{"compound": "Heusler Co2MnSi", "space_group": "Fm-3m", "system": "+0.5% biaxial strain in the (001) plane", "measured": "unstrained Co2MnSi (L2_1 full Heusler, Fm-3m): saturation moment per atom = 1.268 μB (4 K, neutron diffraction)", "method": "DFT-PBEsol", "net magnetic moment [μB/atom]": 1.25}
{"compound": "Mg2In3GaO8", "space_group": "R-3m", "method": "DFT-r2SCAN", "computed smallest direct gap [eV]": 2.671}
{"compound": "Ag", "space_group": "Fm-3m", "system": "-0.8% uniaxial strain along [111]", "method": "WC", "resistivity times mean free path, ρλ (in the basal plane) [10⁻¹⁶ Ω m²]": 8.588, "resistivity times mean free path, ρλ (along c) [10⁻¹⁶ Ω m²]": 8.491, "energy relative to the unstrained cell [meV/atom]": 0.534, "uniaxial stress, positive in tension [GPa]": -1.373}
{"compound": "SrCu2SiS4", "space_group": "I-42m", "method": "AK13", "mean electron effective mass [m_e]": 0.37}
{"compound": "niobium nickel aluminum germanide (Nb2Ni4Al3Ge3)", "space_group": "I4/mmm", "method": "HISS", "density of states within about 0.4 eV of the Fermi level [states/eV per atom]": 0.186}
{"compound": "GeSnTeSe", "space_group": "Cm", "method": "DFT-PBEsol", "remark": "doubtful: the gap is so narrow that the bands may be inverted", "mean electron effective mass [m_e]": 0.16}
{"compound": "magnetite (Fe3O4)", "system": "at 10 GPa", "measured": "Fe3O4 (inverse spinel, Fd-3m) at ambient pressure: saturation moment per atom = 0.586 μB (low temperature)", "method": "AM05", "remark": "doubtful: the run may have ended in a false, metastable or unconverged electronic or spin state", "net magnetic moment [μB/atom]": 1.61}
{"compound": "manganese zinc carbide (Mn3ZnC)", "space_group": "Pm-3m", "system": "-1.2% biaxial strain in the (110) plane", "method": "DFT-r2SCAN", "volume [Å³/atom]": 12.3}
{"compound": "ordered Rb1.5K0.5S", "space_group": "P-4m2", "method": "DFT-r2SCAN", "static dielectric constant": 5.9}
{"compound": "Heusler AlCo2Ta", "system": "-2.25% uniaxial strain along [110]", "method": "DFT-r2SCAN", "lowest optical phonon at the zone centre (negative if imaginary) [cm⁻¹]": 202.0}
{"compound": "ZnK2MgH4F2", "space_group": "I4/mmm", "method": "DFT-PBEsol", "mean electron effective mass [m_e]": 0.39}
{"compound": "intermetallic Ta2W2Ru", "space_group": "C2/m", "method": "DFT-PBEsol", "density of states within about 0.2 eV of the Fermi level [states/eV per atom]": 0.726, "shear modulus (Hill average) [GPa]": 117.0, "Young's modulus (Hill average) [GPa]": 307.4, "Poisson's ratio (Hill average)": 0.313, "longitudinal speed of sound in a polycrystal [km/s]": 4.985, "transverse speed of sound in a polycrystal [km/s]": 2.599}